LDA predicts that Ag5PS4Cl2 (#38) (-0.8% equibiaxial strain in (010)) has a mean atomic volume of 19.5 Å³ per atom. When unstrained Ag5PS4Cl2 (Amm2) is measured, the volume is 21.53 Å³/atom (diffraction). PBEsol gives orthorhombic NiSi (#62) (-2% equibiaxial strain in (010)) a mean atomic volume of 11.6 Å³ per atom. As measured, unstrained NiSi (Pnma) has a volume of 12.15 Å³/atom (diffraction). PBE+U gives W2VTlO8 (#74) a mean atomic volume of 12.9 Å³ per atom. PBE gives MoCuLi2NaSe4 (#111) (remark: not the ground state) a mean atomic volume of 25.7 Å³ per atom. PBE predicts that CsCl-type CoSi has a mean atomic volume of 10.8 Å³ per atom. PBE gives InSc2Y3N6 (#156) a mean atomic volume of 13.4 Å³ per atom. AM05 predicts that TiSiO4 (#65) has a mean atomic volume of 9.2 Å³ per atom. LDA predicts that MoWNb2S8 (#8) (-3% [001] uniaxial strain) has a mean atomic volume of 17.2 Å³ per atom. PBEsol gives SnSi5 (#119) (-3.6% [100] uniaxial strain) a mean atomic volume of 21.7 Å³ per atom. MACE-MPA-0 (machine-learned potential) gives Cd8Se3Te5 (#6) (ordered Pm structure with 33% unlike-atom pairs) a mean atomic volume of 34.3 Å³ per atom. PBEsol predicts that AlLaH6 (#166) (+0.5% equibiaxial strain in (0001)) has a mean atomic volume of 9.4 Å³ per atom. PET-OMat-S+D3(BJ) (machine-learned potential) predicts that α-Ga4GeO8 (C2/m) has a mean atomic volume of 11.1 Å³ per atom. Measurements on it find a volume of 10.84 Å³/atom (diffraction). PET-OMat-S (machine-learned potential) predicts that La2S3 (Pnma) (+1.5% biaxial strain in the (001) plane) has a mean atomic volume of 25.6 Å³ per atom. Experiment gives unstrained La2S3 (Pnma) a volume of 25.78 Å³/atom (diffraction). SevenNet-0 (machine-learned potential) gives CO2 (#33) a mean atomic volume of 7.7 Å³ per atom. Measurements on CO2 (Pa-3) find a volume of 14.82 Å³/atom (150 K, diffraction). SevenNet-l3i5 (machine-learned potential) predicts that Sn2Si7C (#1) (remark: doubtful: it relaxed to a cell whose proportions differ from the given one's by over 8%) has a mean atomic volume of 20.3 Å³ per atom. PBE gives WSnO5 (#6) a mean atomic volume of 13.8 Å³ per atom. r2SCAN gives CuAu-ordered Ga2PAs (#115) a mean atomic volume of 21.5 Å³ per atom. PBE gives InAlAsBi (#25) a mean atomic volume of 31.5 Å³ per atom. MACE-MPA-0 (machine-learned potential) gives alpha-Sn2P2O7 (P21/c) (-1% biaxial strain in the (001) plane) a mean atomic volume of 16.2 Å³ per atom. In the lab, unstrained Sn2P2O7 (P-1) shows a volume of 15.19 Å³/atom (293 K, diffraction). PBE gives GeSiCSn (#8) (+0.75% equibiaxial strain in (100)) a mean atomic volume of 19.6 Å³ per atom. PBEsol predicts that Ta2O5 (Pmmn) (+1.5% biaxial strain in the (100) plane) has a mean atomic volume of 14.1 Å³ per atom. Experimentally, unstrained Ta2O5 (Pmmm) has a volume of 12.73 Å³/atom (diffraction). PBEsol predicts that TaTiSi4 (Amm2) has a mean atomic volume of 14.3 Å³ per atom. LDA predicts that SnCoAu2 (#225) has a mean atomic volume of 16.1 Å³ per atom. r2SCAN predicts that TiMoC2 (#156) has a mean atomic volume of 11.8 Å³ per atom.